LDA gives Ge4SSeTe2 [C2/m] a lattice constant a of 13.17 Å, a lattice constant b of 3.998 Å, a lattice constant c of 6.922 Å, a density of 6.080 g/cm³, a mean distance to the nearest neighbour of 2.762 Å and a β of the conventional cell of 100.1 °.
As measured, Sn (diamond cubic (alpha-Sn), Fd-3m) has a highest zone-centre phonon of 198 cm⁻¹ (film, 300 K, Raman spectroscopy). PBEsol predicts that α-Sn [Fd-3m] (remark: without LO-TO splitting) has a top optical phonon of 183 cm⁻¹.
rev-vdW-DF2 gives SrAl₂Te₄ [I422] an elastic constant C33 of 75.86 GPa, an elastic constant C44 of 20.92 GPa, a Poisson's ratio (Hill average) of 0.247, a longitudinal speed of sound in a polycrystal of 3.341 km/s, a transverse speed of sound in a polycrystal of 1.936 km/s and an elastic Debye temperature of 198.8 K.
Experiment gives FeZn13 (C2/m) a volume of 14.66 Å³/atom (293 K, diffraction). PET-OMat-S (machine-learned potential) predicts that ζ-FeZn₁₃ has a volume of 14.7 Å³ per atom.
HSEsol gives a sheet of ScSbSe₂Te (under an in-plane biaxial strain of +2%) a calculated smallest direct gap of 1.657 eV.
PBEsol gives TaW [P4/nmm] a calculated band gap of 0.00 eV.
MS2 gives WSSe [R3m] (remark: doubtful: it includes the strain energy of another functional's geometry) an energy of formation of -0.67 eV per atom.
PBE predicts that CaBi₂SnO₆ [R-3] (+1.5% biaxial strain parallel to (0001), zero out-of-plane strain) (remark: doubtful) has a hole mass (harmonic mean over directions) of 3.367 m_e.
PET-OMAD-S (machine-learned potential) predicts that NbTaSi₄ [F222] has a shear modulus (Hill average) of 120.9 GPa and a Young's modulus (Hill average) of 292.8 GPa.
SCAN gives Sc₂InGaAl₂N₆ [P1] (remark: doubtful: it includes the strain energy of another functional's geometry) an energy of formation of -1.14 eV per atom.
vdW-DF-cx gives NaMgLaMoO6 [F-43m] an energy of formation of -2.79 eV per atom.
As measured, CoAl (Pm-3m) has a density of 6.04 g/cm³ (cubic, theoretical density) and a = 2.88 Å (β, B2, CsCl type, phase in Co-Al-W alloys). PBEsol gives B2 CoAl [Pm-3m] a density of 6.295 g/cm³, a mean distance to the nearest neighbour of 2.451 Å, a lattice constant a of 2.830 Å and a mean distance from the Al site to its 8 nearest neighbours of 2.451 Å.
Stillinger-Weber (force field) gives HgZnS2 [Cm] (+1.5% biaxial strain in the (010) plane) an energy relative to the unstrained cell of 3.715 meV/atom and a mean in-plane stress, positive in tension of 1.736 GPa.
SCAN predicts that TiCO₄ [Cmmm] (using the TiSiO₄ cell parameters) has a density of states within about 0.2 eV of the Fermi level of 0.070 states/eV per atom.
PBEsol gives PtPdTe₄ [C2/m] (ε_biax = -0.8% in the (001) plane) a lattice constant a of 12.28 Å, a lattice constant b of 4.005 Å, a lattice constant c of 7.031 Å, a density of 9.412 g/cm³, a mean distance to the nearest neighbour of 2.689 Å and a shortest distance from Pd to its first shell of neighbours of 2.692 Å.
GFN1-xTB (tight binding) gives InAl₂P₃ [P3m1] a shear modulus (Hill average) of 30.97 GPa, a Young's modulus (Hill average) of 80.88 GPa, an elastic constant C11 of 114.3 GPa, an elastic constant C12 of 48.32 GPa, an elastic constant C13 of 42.62 GPa and an elastic constant C33 of 128.7 GPa.
Experiment gives SnTe (Fm-3m) a volume of 31.11 Å³/atom (diffraction). LDA predicts that rock salt SnTe has a volume of 30.3 Å³ per atom.
PBEsol predicts that Pt2Mo-type VNi₂ [Immm] (ε = +4.5% along [100], all other strain components zero) has a density of states within about 0.2 eV of the Fermi level of 0.939 states/eV per atom, a mean Fermi velocity of 3.097 10⁵ m/s, an energy relative to the unstrained cell of 21.31 meV/atom and a uniaxial stress, positive in tension of 12.68 GPa.
GFN1-xTB (tight binding) predicts that Si₂CGe [P-4m2] (ε_biax = +1% in the (001) plane) has a density of states within about 0.2 eV of the Fermi level of 0.086 states/eV per atom, an energy relative to the unstrained cell of 1.956 meV/atom and a mean in-plane stress, positive in tension of 2.011 GPa.
PBEsol gives LiZn [Pm-3m] (remark: doubtful) a mean Fermi velocity of 10.49 10⁵ m/s.
PBEsol predicts that ScCu₂AlO₄ [C2/m] (ε_biax = +1% in the (001) plane) has a lattice constant a of 11.53 Å, a lattice constant b of 3.056 Å, a lattice constant c of 5.263 Å, a density of 4.781 g/cm³, a mean distance to the nearest neighbour of 1.883 Å and a shortest distance from Al to its first shell of neighbours of 1.904 Å.
r²SCAN predicts that Cd₂SnS₃ [P-3m1] has a volume of 21.7 Å³ per atom.
When unstrained Tl2MnGeTe4 (I-42m) is measured, the volume is 30.70 Å³/atom (175 K, diffraction). SevenNet-0 (machine-learned potential) gives Tl₂MnGeTe₄ [I-42m] (ε_biax = +1.2% in the (001) plane) a volume of 33.0 Å³ per atom.
r²SCAN gives Sn₂SeS₃ [R-3m] a bulk modulus of 43 GPa.